Calculated properties

Task: estimate the DFT-r2SCAN result for SrNb2O6 in P-3.
Answer: atomic volume 14.4 A^3/atom
In experiments on SrNb2O6 (P21/c), the volume is 13.18 Å³/atom (diffraction).

Q: What does DFT-r2SCAN give for Au5Cd in Cmmm?
A: The atomic volume is 17.9 A^3/atom.

Q: What does DFT-r2SCAN give for NaLaTiO<sub>4</sub> in P4/nmm, no. 129?
A: The atomic volume is 13.2 A^3/atom.

Task: estimate the DFT-PBEsol result for ZrTiTlC in P-3m1.
Answer: atomic volume 16.5 A^3/atom

Q: What does DFT-r2SCAN give for Sn2IF3 in C2221?
A: The atomic volume is 23.4 A^3/atom.
In experiments on Sn2IF3 (Cmcm), the volume is 22.97 Å³/atom (diffraction).

Q: What does r2SCAN+rVV10 give for Li2VO2N in Cmc21?
A: The atomic volume is 10.6 A^3/atom.

Task: estimate the DFT-r2SCAN result for La<sub>2</sub>ThAl in Cmcm, no. 63.
Answer: atomic volume 30.1 A^3/atom

Q: What does DFT-r2SCAN give for La<sub>2</sub>NiH<sub>6</sub> in Fm-3m, no. 225?
A: The atomic volume is 11.0 A^3/atom.

Q: What does DFT-r2SCAN give for Y<sub>2</sub>PtZn in Fm-3m, no. 225?
A: The atomic volume is 21.7 A^3/atom.

Task: estimate the DFT-r2SCAN result for Sc3Ti4Ta3O20 in Cmmm.
Answer: atomic volume 11.2 A^3/atom

Q: What does DFT-r2SCAN give for Na2ZnGeO4 in Pc?
A: The atomic volume is 13.2 A^3/atom.
Experiment gives Na2ZnGeO4 (Pc) a volume of 13.26 Å³/atom (diffraction).

Task: estimate the DFT-r2SCAN result for Ca<sub>2</sub>GaSi<sub>3</sub> in R3m, no. 160.
Answer: atomic volume 22.4 A^3/atom